First-principles data

[DFT-LDA] triclinic AuAlClBr₃ (P1, no. 1), two-dimensional crystal, 2 layers thick: calculated direct gap Eg,dir = 2.952 eV
[optB88-vdW] AgZnInSe3 (Cm), (010) surface, 4.1 Å film: calculated direct gap Eg,dir = 1.511 eV
[DFT (PBEsol)] orthorhombic RhPtGe₂ (Pmn2₁, no. 31), (010)-oriented surface, thickness t = 11.1 Å: surface formation energy = 2.13 J m-2
[r2SCAN meta-GGA] tetragonal SrMg₂Rh₂ (I4/mmm, no. 139), lead at the magnesium position (PbMg), 1/10 substitution: mean density of states in a window of roughly ±0.4 eV centred on EF = 0.393 states/eV per atom
[SG4] orthorhombic Lu₂S₂Te (Immm, no. 71), (010)-oriented surface, thickness t = 13.1 Å (remark: doubtful: it includes the strain energy of another functional's geometry): surface formation energy = 0.44 J m-2
[PET-OMat-S (machine-learned potential)] rhombohedral Li₄BaBi₂ (R-3m, no. 166): Hill-averaged shear modulus GH = 19.90 GPa, Young's modulus E in the Hill approximation = 47.12 GPa, C11 = 59.05 GPa, C12 = 11.59 GPa, C13 = 7.45 GPa, C33 = 53.25 GPa
[r2SCAN meta-GGA] cubic LaPdSi (P2₁3, no. 198), barium at the lanthanum position (BaLa), Ba doping level: 12.5%: unit-cell parameter a = 6.493 Å, ⟨d⟩ from the doped site to its 20 NNs = 3.666 Å, relative change in volume per atom = 1.088 %
[DFT (PBEsol)] NaNi2In2 (P-1): volume per atom = 19.5 Å3/atom
[HSE06 hybrid DFT] hexagonal V₄C₂PS (P-6m2, no. 187), neutral vacancy on the vanadium sublattice (v_V) (site 1 of 2), supercell size: 32 atoms: mean density of states in a window of roughly ±0.4 eV centred on EF = 0.359 states/eV per atom
[DFT-LDA] monoclinic SnGe₅SeTe₅ (Pm, no. 6), bismuth at the tin position (BiSn), 1/4 substitution (remark: doubtful: it includes the strain energy of another functional's geometry): substitution energy E_sub = 0.67 eV
[v2-sregTM] cubic Ru₅Pt₃Al₈ (Pm-3m, no. 221) (remark: doubtful): mean density of states in a window of roughly ±0.4 eV centred on EF = 0.235 states/eV per atom
[r2SCAN meta-GGA] Hf2ZrTaSi2 (Fmm2), W substituting for Hf, 1 in 12: mean density of states in a window of roughly ±0.4 eV centred on EF = 0.433 states/eV per atom
[mBEEF] RbAuC2 (P4/mmm), (110) surface, 9.5 Å film (remark: doubtful: it includes the strain energy of another functional's geometry): surface formation energy = 0.16 J m-2
[optPBE-vdW] YNi4GaAl2 (R-3m), (11-20) surface, 10.0 Å film (remark: doubtful: it includes the strain energy of another functional's geometry): surface formation energy = 1.57 J m-2
[DFT (PBEsol)] tetragonal YNbSn (P4/nmm, no. 129), (100)-oriented surface, thickness t = 10.4 Å: calculated E_gap = 0.00 eV
[PET-OMAD-S (machine-learned potential)] monoclinic Zr₂Ta₃Ge₄ (P2₁/c, no. 14): volume per atom = 17.1 Å3/atom
[rev-vdW-DF2] MgMo2Si2 (P4/mbm), (100) surface, 9.9 Å film (remark: doubtful: it includes the strain energy of another functional's geometry): surface formation energy = 2.47 J m-2
[rev-vdW-DF2] monoclinic In₂S₅ (C2/m, no. 12): calculated E_gap = 0.93 eV
[DFT (PBEsol)] hexagonal ScPdSi (P-6m2, no. 187): C33 = 148.6 GPa, C44 = 59.65 GPa, ν_VRH = 0.296, polycrystalline longitudinal sound velocity = 5.953 km/s, vt (polycrystal) = 3.202 km/s, ΘD (elastic) = 420.9 K [lab value: ScPdSi (orthorhombic TiNiSi type, Pnma): Debye temperature = 354 K (calorimetric, heat capacity)]
[r2SCAN meta-GGA] orthorhombic BaSrZnAs₂ (Cmc2₁, no. 36), aluminum at the zinc position (AlZn), 1/6 substitution: calculated largest eigenvalue gap in the neighborhood of the Fermi level = 0.839 eV, calculated E_LUMO − E_HOMO = 0.000 eV
[HISS+SOC] triclinic Pb₅CdSe₃Te₃ (P1, no. 1), neutral cadmium-on-tellurium antisite defect (CdTe) (next to 6 Pb), supercell size: 24 atoms: calculated largest eigenvalue gap in the neighborhood of the Fermi level = 0.419 eV, calculated E_LUMO − E_HOMO = 0.000 eV
[r2SCAN meta-GGA] zinc-blende MgSe, nickel at the magnesium position (NiMg), 1/27 substitution: net spin magnetic moment per cell = 2 Bohr magnetons, largest atomic spin magnetic moment = 1.401 Bohr magnetons
[DFT (PBEsol)] tetragonal CoNi₂AgAl₄ (P4/mmm, no. 123), neutral nickel-on-silver antisite defect (NiAg), supercell size: 32 atoms: mean density of states in a window of roughly ±0.4 eV centred on EF = 0.489 states/eV per atom, spin polarisation near the Fermi level = -5.55 %, largest atomic spin magnetic moment = 0.415 Bohr magnetons
[BEEF-vdW] Y8Cu5AuZn2 (I4/mmm) (remark: doubtful: it includes the strain energy of another functional's geometry): E_mix (ref. Y₄Au₃Zn and Y₄Cu₃Zn, both P4/mmm) = 1.666 meV per atom